SevenNet-l3i5 (machine-learned potential) predicts that ScNi (Pm-3m) has a formation enthalpy of -0.5 eV per atom. Measurements on it find a formation enthalpy of -89.3 kJ/mol (give or take 0.024, by direct synthesis calorimetry).

MS1 predicts that TlAlPSb (Pmm2) has a formation enthalpy of -0.1 eV per atom.

PBEsol predicts that KRbBr2F2 (Cmme) (2 + 2 superlattice) has a formation enthalpy of -1.9 eV per atom.

PBEsol predicts that V2Fe (I4/mmm) has a formation enthalpy of -0.2 eV per atom.

PBEsol gives Ta2Rh2CuAu (P4mm) (1/1 SL) a formation enthalpy of -0.3 eV per atom.

LDA gives cubic perovskite BaNbO3 (Pm-3m) (remark: doubtful: it includes the strain energy of another functional's geometry) a formation enthalpy of -3.3 eV per atom.

PBEsol gives RbScS2 (R3m) a formation enthalpy of -1.8 eV per atom.

LDA predicts that Hf2O (P-3m1) (remark: doubtful: it includes the strain energy of another functional's geometry) has a formation enthalpy of -2.0 eV per atom.

r2SCAN predicts that V2Ru2CoNiPt2 (Pmmm) (2/2 SL) has a formation enthalpy of -0.3 eV per atom.

PET-MAD-S 1.6 (machine-learned potential) predicts that AgGa3AsPSe2 (Pmm2) (3/3 SL) has a formation enthalpy of -0.5 eV per atom.

OFR2 gives LaV2Si2C (P4/mmm) (remark: doubtful: it includes the strain energy of another functional's geometry) a formation enthalpy of -0.7 eV per atom.

PBEsol gives Ti2CuAl3 (P-6m2) a formation enthalpy of -0.3 eV per atom.

r2SCAN gives La4Au3Ga (Pmm2) a formation enthalpy of -0.8 eV per atom.

HSE06 gives YLuBi2O8 (P-1) (2/2 SL) a formation enthalpy of -2.0 eV per atom.

BLYP predicts that MnCo2Sn (P4/mmm) (remark: doubtful: it includes the strain energy of another functional's geometry) has a formation enthalpy of 0.2 eV per atom. Experimentally, MnCo2Sn (Fm-3m) has a formation enthalpy of -62.5 kJ/mol, or -0.162 eV per atom (give or take 0.029, at 298 K, by direct synthesis calorimetry).

r2SCAN+SOC gives Ta3Sb (Pm-3n) (remark: doubtful: it includes the strain energy of another functional's geometry) a formation enthalpy of -0.2 eV per atom.